First-principles data

V<sub>2</sub>MoB<sub>6</sub> in P6/mmm, #191 by r2SCAN -> volume per atom 8.1 Å³/atom
Mg2Zn3S4Te in R3m by MACE-MPA-0 (machine-learned potential) -> volume per atom 23.3 Å³/atom
AgZnSr in P-6m2, #187 by optB88-vdW -> volume per atom 26.4 Å³/atom
Cd<sub>4</sub>SnSe<sub>5</sub> in I-4, #82 by HSE06 -> volume per atom 30.7 Å³/atom
alpha-tungsten diphosphide, -1.5% [100] uniaxial strain by HSE06 -> volume per atom 14.3 Å³/atom [expt.: unstrained WP2 (C2/m): volume 14.60 Å³/atom (diffraction)]
MgHgZn2S4 in P-4m2 by HSE06 -> volume per atom 22.0 Å³/atom
CaSe<sub>2</sub> in C2/c, #15 by r2SCAN -> volume per atom 25.9 Å³/atom
Cu2CdSiSeTe3 in Cm by r2SCAN -> volume per atom 26.5 Å³/atom
VZr<sub>2</sub>C<sub>3</sub> in Immm, #71 by PBEsol -> volume per atom 11.4 Å³/atom
ordered In<sub>0.5</sub>Al<sub>0.25</sub>Ga<sub>0.25</sub>As<sub>0.5</sub>Sb<sub>0.5</sub> in Pm, #6 by r2SCAN -> volume per atom 28.6 Å³/atom
Sr<sub>3</sub>Na<sub>3</sub>AsSb<sub>2</sub> in P-62m, #189, at 4.5 GPa by r2SCAN -> volume per atom 27.3 Å³/atom
A15-type V<sub>3</sub>Ge, -1.5% [001] uniaxial strain by rVV10 -> volume per atom 13.6 Å³/atom [expt.: unstrained V3Ge (Pm-3n): volume 13.65 Å³/atom (diffraction)]
Sc2CuAgSe4 in Cm by MS-B86bl -> volume per atom 22.6 Å³/atom
Nb<sub>2</sub>HfSi<sub>6</sub> in C222, #21 by PET-OMat-S (machine-learned potential) -> volume per atom 15.2 Å³/atom
ordered In<sub>0.25</sub>Ga<sub>0.75</sub>P in Pm, #6, at 6 GPa by r2SCAN+D3(BJ)-ATM -> volume per atom 20.0 Å³/atom
CaV<sub>2</sub>O<sub>6</sub> (calcium metavanadate) in C2/m, #12, -0.5% [001] uniaxial strain by vdW-DF2 -> volume per atom 15.0 Å³/atom